First-principles data

Formula, Symmetry, Case, observed, Theory, Remark, Result
α-cristobalite GeO2, -, -, "a = 4.99, c = 7.06 Å (α-cristobalite type); GeO2 (amorphous, vitreous): density = 3.637 g/cm³ (298 K)", HSE06 hybrid DFT, -, a 5.098 angstrom; length of lattice vector c 7.218 angstrom; volumetric mass density 3.705 g/cm^3; mean NN distance 1.736 angstrom; mean O–neighbor distance (2 nearest neighbors) 1.737 angstrom
Mg2Ti3In, Amm2, -, -, r2SCAN meta-GGA, -, volume 19.2 Å3/atom
W2IrRh, I4/mmm, -, -, r2SCAN+D3(BJ), -, heat of formation -0.24 eV per atom
monoclinic KAuCl2(010) surface, "C2/m, #12", film thickness 14.8 Å, -, r2SCAN meta-GGA, -, calculated lowest direct band-gap energy E_dir 3.882 eV
tetragonal RbNa2SbO4(100) surface, "I-42m, #121", film thickness 5.9 Å, -, HSE12s, -, ionization energy 7.12 eV
TiV2Ir, F-43m, "(110) surface, 4.3 Å film", -, PET-OMat-S (machine-learned potential), -, surface formation energy 2.26 J/m2
γ-H4NBr, -, -, "H4NBr (solid, Pm-3m): formation enthalpy = -270.8 kJ/mol (298 K)", DFT-LDA, doubtful: it includes the strain energy of another functional's geometry, heat of formation -0.80 eV per atom
Sn6AsTe3S2, C2/m, "(010) surface, 19.1 Å film", -, r2SCAN meta-GGA, -, density of states within about 0.2 eV of the Fermi energy 0.297 states/eV per atom
cubic NaReF6(001) surface, "Fm-3m, #225", film thickness 4.2 Å, -, SevenNet-0 (machine-learned potential), -, surface formation energy 0.14 J/m2
Heusler TiPd2Sn(110) surface, "Fm-3m, #225", film thickness 9.0 Å, -, r2SCAN+D3(BJ), -, surface formation energy 1.75 J/m2
orthorhombic MnFeB3(001) surface, "Cmcm, #63", film thickness 7.4 Å, -, r2SCAN meta-GGA, -, work function φ 5.20 eV
monoclinic PdGa3Sn(010) surface, "P2_1/m, #11", film thickness 5.8 Å, -, DFT (PBEsol), -, work function φ 4.43 eV
monoclinic Ca2Cu2Sn, "C2/c, #15", -, -, r2SCAN+rVV10, -, heat of formation -0.39 eV per atom
Hf2SSe3, Pmn21, "sheet, 2 layers", "bulk Hf2SSe3 (alloy, P-3m1): band gap = 1.35 eV (300 K, optical absorption edge)", mTASK, -, calculated lowest direct band-gap energy E_dir 1.588 eV
trigonal InCdTiCl6, "P312, #149", -, -, PET-OMat-S (machine-learned potential), -, modulus of rigidity (Hill average) 5.39 GPa; modulus of elasticity (Hill average) 14.57 GPa; elastic constant C11 34.74 GPa; elastic constant C12 21.08 GPa; elastic constant C13 11.42 GPa; elastic constant C33 14.32 GPa
trigonal HgO, "P3_221, #154", -, HgO (Pnma): band gap = 2.2 eV (at an unstated temperature), DD-RSH-CAM, -, calculated largest gap near EF 3.313 eV; calculated E_LUMO − E_HOMO 3.313 eV
tetragonal Zr4PdAu, "P4/mmm, #123", -, -, HISS, -, volume 20.6 Å3/atom
La4AuBr5, C2/m, "I substituting for Br (site 2 of 3), 1 in 15", -, HSE06 hybrid DFT, doubtful: it includes the strain energy of another functional's geometry, substitution energy E_sub 0.48 eV
orthorhombic RbHS, "Cmcm, #63", "neutral S self-interstitial, relative to the pure elements, supercell of 24 atoms", -, HSE06 hybrid DFT, doubtful: it includes the strain energy of another functional's geometry, formation energy 0.54 eV
trigonal CsRbZn2P2(11-20) surface, "P-3m1, #164", film thickness 4.1 Å, -, DFT (PBEsol), -, ionization energy 2.89 eV
orthorhombic Ta3W3Mo2, "Amm2, #38", "Hf-for-Ta substitution (next to 2 Mo, 2 Ta and 4 W), sublattice concentration 1/12", -, r2SCAN meta-GGA, -, density of states within about 0.4 eV of the Fermi energy 0.632 states/eV per atom
Föppl-structure LiO, -, "Ge-for-Li substitution (site 2 of 2), sublattice concentration 1/16", -, HISS, -, calculated E_LUMO − E_HOMO 2.693 eV; total spin moment ms of the cell 3 Bohr magnetons; largest local spin magnetic moment μ_spin 0.472 Bohr magnetons
Hg2Zn5Se2Te5, P1, "Ga substituting for Hg (next to 4 Te), 1 in 4", -, HSE06 hybrid DFT, -, calculated largest gap near EF 1.010 eV; calculated E_LUMO − E_HOMO 0.000 eV
orthorhombic Sc5As4Se(010) surface, "Immm, #71", film thickness 5.4 Å, -, r2SCAN meta-GGA, -, surface formation energy 0.71 J/m2
tetragonal PtCuGa4(101) surface, "P4/mmm, #123", film thickness 13.5 Å, -, HISS+SOC, -, calculated bandgap 0.00 eV
Sc4Rh2CuZn, R-3m, "(10-10) surface, 3.9 Å film", -, r2SCAN+rVV10, -, calculated bandgap 0.00 eV
Ti2ZrMoSe8, -, free-standing 2D crystal, -, r2SCAN meta-GGA, -, density of states within about 0.4 eV of the Fermi energy 0.271 states/eV per atom; spin polarisation near the Fermi level 53.61 %; largest local spin magnetic moment μ_spin 1.640 Bohr magnetons
tetragonal Y2Pd2In, "P4/mbm, #127", -, -, r2SCAN meta-GGA, -, a 7.743 angstrom; length of lattice vector c 3.665 angstrom
monoclinic In4AlN5(010) surface, "Cm, #8", film thickness 5.1 Å, -, HSE06 hybrid DFT, -, calculated bandgap 1.40 eV
cubic TiTaWMo, "F-43m, #216", "neutral Ti-on-W antisite defect, 32-atom supercell", -, r2SCAN meta-GGA, -, average outward movement of the atoms coordinating the defect site 0.029 angstrom; greatest distance moved by any host atom 0.042 angstrom
Ag2ClF2, Fddd, "(001) surface, 4.7 Å film", -, MS-PBEl, doubtful: it includes the strain energy of another functional's geometry, surface formation energy 0.12 J/m2
hexagonal BaMnCO3F2, "P6_3/m, #176", -, "a = 4.912, c = 9.919 Å (diffraction)", r2SCAN meta-GGA, -, a 4.915 angstrom; length of lattice vector c 9.830 angstrom